Simulation summary

Q: What does DFT-LDA give for ZnHgGe2P3As (P1)?
A: The volume is 21.2 Å³/atom.

Task: estimate the GGA-PBEsol result for L10 AuCu (P4/mmm).
Answer: volume 14.2 Å³/atom
Experimentally, it has a volume of 14.39 Å³/atom (diffraction).

Q: What does r²SCAN give for Cs3PSe3 (R3m)?
A: The volume is 37.9 Å³/atom.

Task: estimate the r²SCAN result for VWAsP (Pmn21).
Answer: volume 14.9 Å³/atom

Q: What does GGA-PBEsol give for La5PtZn4 (P4/mmm)?
A: The volume is 24.8 Å³/atom.

Task: estimate the GGA-PBEsol result for Zr4FeCu3 (P4/mmm).
Answer: volume 16.5 Å³/atom

Q: What does MACE-MPA-0 (machine-learned potential) give for Ta5Pt (Cmmm)?
A: The volume is 17.8 Å³/atom.

Q: What does HSE give for LiMgAs (F-43m)?
A: The volume is 19.5 Å³/atom.

Task: estimate the r²SCAN+D3(BJ) result for RhSb3Se3S5 (Cm).
Answer: volume 23.1 Å³/atom

Q: What does r²SCAN+D3(BJ) give for RbLi2AcBiSb (C2/m)?
A: The volume is 32.1 Å³/atom.

Q: What does r²SCAN give for NiV2S4 (C2/m)?
A: The volume is 14.7 Å³/atom.

Task: estimate the GGA-PBEsol result for PdAuAg4 (C2/m).
Answer: volume 16.3 Å³/atom